Computed values

Compound, Symmetry, Case, observed, Method, Remark, Result
51R-SiC, -, -, "SiC (4H, P63mc): band gap 3.25 eV (298 K)", GW (G0W0 from r²SCAN), -, calculated VBM–CBM gap 3.31 eV
Mo9 Sb4 Ta4, C2/m, -, -, r2SCAN, -, calculated VBM–CBM gap 0.00 eV
beta-MoGe2, I4/mmm, -, MoGe2 (Pnma): volume 15.65 Å³/atom (diffraction), r2SCAN, -, volume 15.0 Å³/atom
Au2 Hf1 Mg1 O4, P2/m, N substituting for O, -, a hydrogen-like model (on r²SCAN's band mass), a hydrogen-like estimate, dopant acceptor level above the VBM 0.03 eV; energy separation between the deepest defect level and the nearest band edge 0.03 eV
Hf3 O23 Zr9, P1, -, -, r2SCAN, -, net magnetization 0.00 Bohr magnetons per atom
Ca2 I1 Sb1, R-3m, -, -, r²SCAN+rVV10, -, E_form -1.48 eV per atom
Al7 Ga1 La7 O24 Pb1(111), P1, -, -, r2SCAN, -, surface energy per unit area 1.58 J/m^2
CaYAl, P63/mmc, (320) surface, -, r2SCAN, -, surface energy per unit area 1.01 J/m^2